First-principles data

compound, symmetry, method, calculated E_gap [eV], observed
Nb5Mo3, Cmmm, hybrid DFT (HSE06), 0.0, -
Li6Br2I3Cl, P1, GW (G0W0 from PBEsol), 6.2, -
K1 Li1 Mg1 S2, #119, TPSSh, 4.1, -
Mo3 Nb1 Pt1 Ta3, #47, DFT (LDA), 0.0, -
Sr3Sc2Cu2O5Se2, I4/mmm, hybrid DFT (HSE06), 2.8, band gap = 2.9 eV
Pt5 Zn3, #166, hybrid DFT (HSE06), 0.0, -
Ba3LaC4, I4/mmm, hybrid DFT (HSE06), 0.0, -
Al2 In2 P1 Sb3, #160, hybrid DFT (HSE06), 0.0, -